First-principles data

formula; symmetry; system; theory; remark; result; experimental value
HgMg₂Se₃; P3̄m1; -; GGA-PBE; -; calculated band gap 0.00 eV; -
defect chalcopyrite CdIn2Se4; I-4; -; PET-OMAD-S (machine-learned potential); -; volume 28.2 Å³ per atom; -
TiCrO₄; Pmn2₁; -; optB86b-vdW+U; -; net moment 0.33 μB per atom; -
BiPb₂TaO₆; Fm3̄m; -; GGA-PBE; -; lowest optical phonon at the zone centre (negative if imaginary) -207.9 cm⁻¹; -
PdNi3Pt2Si2; Pm; -; PET-OMat-S (machine-learned potential); -; volume 12.9 Å³ per atom; -
Sb₂S₃; R3̄m; biaxially strained by -1% in the (0001) plane; PBE+D3(BJ); doubtful: the gap is so narrow that the bands may be inverted; mean electron mass 0.18 electron masses; -
La₂ScIn₉; P3̄m1; -; GGA-PBEsol; -; density of states within about 0.4 eV of the Fermi level 0.481 states/eV per atom; -
Ag₂FeNiO₄; C2/c; -; PBE+U; -; largest spin moment on one atom 4.240 μB; -
L10 IrMn; -; -; GGA-PBE; -; volume 13.3 Å³ per atom; volume = 13.53 Å³/atom (diffraction)
ScBN₂; P3m1; -; PET-MAD-S 1.6 (machine-learned potential); -; lowest optical phonon at the zone centre (negative if imaginary) -171.4 cm⁻¹; -
TaNb₄N₅; P6̄m2; -; PET-OMat-S (machine-learned potential); -; energy of formation -1.16 eV per atom; -
LiCu₃O₂; R3̄m; at 2.5 GPa; HSE03; -; calculated smallest direct gap 2.470 eV; -
Sc₂InGaO₆; Cm; -; HSE; -; calculated smallest direct gap 4.513 eV; -
HfTi₃Si₄; Pmmm; -2.25% [001] uniaxial strain; GGA-PBEsol; -; "longest distance from Si to its first shell of neighbours 2.890 Å; mean transverse strain 0.915 %"; -
Cs2AgInCl6 double perovskite; Fm-3m; at 1 GPa; GGA-PBE; without LO-TO splitting; top optical phonon 269 cm⁻¹; Cs2AgInCl6 (Fm-3m) at ambient pressure: highest zone-centre phonon = 298 cm⁻¹ (powder, Raman spectroscopy)
In₂GeSiO₇; Cm; (001) in-plane biaxial strain of -3%, no out-of-plane cell relaxation; PBE+D3; -; mean electron mass 0.31 electron masses; -